Formula & Symmetry & System & Functional & Calculated E$_g$ [eV] & measured \\
\hline
AlTaO$_4$ & #65 & - & mBJ & 3.3 & - \\
ordered GaAs$_{0.5}$Sb$_{0.5}$ (11-20) surface & #156 & 8.3-Å-thick slab & DFT-LDA & 1.0 & bulk GaAs0.5Sb0.5 (alloy, F-43m): band gap = 0.81 eV \\
β-SiC (110) surface & - & film thickness: 9.2 Å, termination: H & r2SCAN+D3(BJ) & 2.4 & bulk SiC (3C, F-43m): band gap = 2.36 eV (approximate) \\
Lu$_4$S$_5$O (100) surface & #5 & 19.6-Å-thick slab & HSE06+D3(BJ) & 3.6 & - \\
ordered Hf$_{0.25}$Zr$_{0.25}$Ti$_{0.5}$O$_2$ & #8 & - & r2SCAN meta-GGA & 3.2 & - \\
hcp Li & P63/mmc & (0001) surface, 10.0 Å film & DFT (PBEsol) & 0.0 & bulk Li (phase not stated): band gap = 0 eV (a metal, no gap) \\
NiCo2Si6 & P-3m1 & (11-20) surface, 3.8 Å film & r2SCAN meta-GGA & 0.0 & - \\
SnGe3 & P3m1 & (11-20) surface, 4.2 Å film, hydrogen-capped & DFT (PBE) & 2.4 & - \\
BeZnO2 & I-42d & (110) surface, 7.6 Å film & HSE06@PBE & 4.4 & - \\
tetragonal ZrO$_2$ (100) surface & - & 9.0-Å-thick slab & HSE06@PBE & 4.9 & bulk ZrO2 (tetragonal, P42/nmc): band gap = 5.8 eV \\
TiSi & - & film with its surfaces parallel to the (010) planes, thickness ~10 Å, Mo replacing the outermost Ti atoms & DFT-LDA & 0.0 & - \\
TaNb$_2$Sb & #40 & - & LAK & 0.0 & - \\
GaPO$_4$ & #82 & - & WC & 4.9 & GaPO4 (P3121): band gap = 7.1 eV \\
ordered PtGe$_{0.5}$Si$_{0.5}$ (100) surface & #51 & 7.3-Å-thick slab & vdW-DF-C09 & 0.0 & - \\
Cs2CoNiCl6 & P-3m1 & - & HSE06 hybrid DFT & 4.2 & - \\
HfTe$_2$ & #164 & two-dimensional crystal, 2 layers thick & rev-vdW-DF2 & 0.0 & - \\